Simulation summary

magnesium scandium sulfide (MgSc$_{2}$S$_{4}$) (R$\bar{3}$m), +5.4% shear strain between [11-20] and [1-100] by r2SCAN+D3(BJ) → calculated minimum direct energy gap 2.480 eV [experiment: unstrained MgSc2S4 (Fd-3m): band gap = 3.0 eV (powder, 300 K, optical)]
BaAgAuSiTe$_{3}$Se (P1) by evGW@r2SCAN → calculated minimum direct energy gap 1.270 eV
Ba$_{5}$Hf$_{4}$O$_{13}$ (I4/mmm), -1% uniaxial strain along [001] by PBEsol → calculated minimum direct energy gap 3.606 eV
lead monotelluride (PbTe) (P6$_{3}$/mmc) by HSE06 → calculated minimum direct energy gap 0.502 eV, median energy of optical transitions 2.985 eV [experiment: PbTe (rocksalt, Fm-3m): smallest direct gap = 0.32 eV (300 K, direct)]
Rb2KAg3Sb2 (R-3m), +2% biaxial strain in the (10-10) plane by GW (G₀W₀@r2SCAN) → calculated minimum direct energy gap 2.058 eV
Ba$_{2}$Lu$_{2}$O$_{5}$ (Ima2) by HSE06 → calculated minimum direct energy gap 3.812 eV
SiSeS (Pccm) by HSE06+D3 → calculated minimum direct energy gap 3.531 eV, relative energy vs. the Pbcm ordering with 33% heteroatomic pairs 5.807 meV/atom
ordered Rb$_{0.5}$Na$_{2.5}$As (Immm), +0.5% biaxial strain in the (010) plane by PBE0 → calculated minimum direct energy gap 0.915 eV
Ba$_{2}$SrZr$_{2}$HfO$_{9}$ (P$\bar{3}$m1) by evGW@r2SCAN → calculated minimum direct energy gap 5.750 eV
Au$_{3}$NbS$_{3}$Se (R3m) by DD-PBE0 → calculated minimum direct energy gap 2.007 eV
lutetium(III) phosphate (LuPO$_{4}$) (P4/nbm) by r2SCAN → calculated minimum direct energy gap 5.251 eV [experiment: LuPO4 (I41/amd): band gap = 8.3 eV]
Ba3SrO4 (Amm2) by LDA → calculated minimum direct energy gap 1.815 eV
POI$_{3}$ (Pmn2$_{1}$), +1.5% uniaxial strain along [001], other dimensions held by HSE06+D3 (remark: doubtful: the differences between the cells may be largely numerical noise or rounding) → calculated minimum direct energy gap 3.265 eV
CsKIn2F6 (R3), +0.8% biaxial strain in the (10-10) plane by HSE06 → calculated minimum direct energy gap 4.381 eV
ordered Ga$_{0.875}$Al$_{0.125}$Se$_{0.625}$S$_{0.375}$ (P3m1), +0.75% biaxial strain in the (0001) plane by HSE06+D3 → calculated minimum direct energy gap 2.102 eV, E$_{strain}$ 0.926 meV/atom, mean biaxial stress (tension positive) 0.950 GPa
YScO3 (Pnma), +0.5% uniaxial strain along [100] by HSE06 → calculated minimum direct energy gap 6.292 eV, median energy of optical transitions 10.24 eV